Calculated properties

compound, space group, system, theory, remark, formation energy [eV/atom], observed
Fe3PtB4, Imm2, -, MACE-MPA-0 (machine-learned potential), doubtful: it relaxed to a cell whose proportions differ from the given one's by over 8%, -0.17, -
orthorhombic In3GaSbAs3, No. 25, -, PBEsol, -, -0.16, -
monoclinic Zr3CN2, No. 12, ordered C2/m structure with 50% unlike-atom pairs, TPSS, doubtful: it includes the strain energy of another functional's geometry, -1.62, -
HfSiO4, P4/mmm, -, r²SCAN, -, -2.60, "HfSiO4 (I41/amd): formation enthalpy -2050 kJ/mol (powder, 298 K, drop solution calorimetry)"
trigonal MgCdSn4O6, No. 156, -, PBE, -, -1.17, -
hexagonal TaNi6Ge3Si3, No. 187, -, PET-OMat-S (machine-learned potential), -, -0.32, -
Mg3Zn2Cd3Te8, Pm, -, LDA, -, -0.54, -
trigonal Hf2TiC3, No. 164, -, optB88-vdW, doubtful: it includes the strain energy of another functional's geometry, -1.07, -
Ga2B2AsSb3, Pm, -, MACE-MPA-0 (machine-learned potential), -, 0.17, -
orthorhombic SrTaNb2O6, No. 38, -, PBEsol, -, -2.38, -
tetragonal In2AlPAs2, No. 119, -, PBEsol, doubtful: it includes the strain energy of another functional's geometry, -0.26, -
monoclinic GeTi3C3Sn, No. 6, -, PBEsol, -, 0.23, -
rhombohedral MgRhP2, No. 160, -, SevenNet-l3i5 (machine-learned potential), -, -0.18, -
monoclinic ordered NiGe0.5Si0.5, No. 11, -, PET-OMat-S (machine-learned potential), -, -0.38, -
cubic Ni3ZnSi, No. 221, -, rSCAN, doubtful: it includes the strain energy of another functional's geometry, 0.36, -
rhombohedral ordered Sn0.5Si1.5C3, No. 160, -, rev-vdW-DF2, -, 0.88, -